DFT-PBEsol predicts that L12 MnNi3 (#221) ((111)-plane biaxial strain: -0.5%) has a length of lattice vector a of 3.496 Å, a density of 8.979 g/cm3, an average distance from each atom to its closest neighbor of 2.466 Å, a minimum distance from Ni to its nearest neighbors of 2.466 Å, a d_max from Ni to its first coordination shell of 2.478 Å and a perpendicular strain ε⊥ along the (111) normal of 0.263 %. Measurements on unstrained MnNi3 (Pm-3m) find a = 3.59 Å (295 K).
PET-OMat-S (machine-learned potential) predicts that TiWTaC3 (C2/c) has a heat of formation of -0.51 eV/atom.
SCAN predicts that monoclinic SnCSi2O8 (#5) ((001)-plane biaxial strain: -0.75%) (remark: doubtful: it includes the strain energy of another functional's geometry) has a strain energy per atom of -1.364 meV atom⁻¹.
revPBE+D3(BJ) gives rhombohedral AgLaO2 (#166) (under 10 GPa pressure) a volume per atom of 17.6 Å³/atom.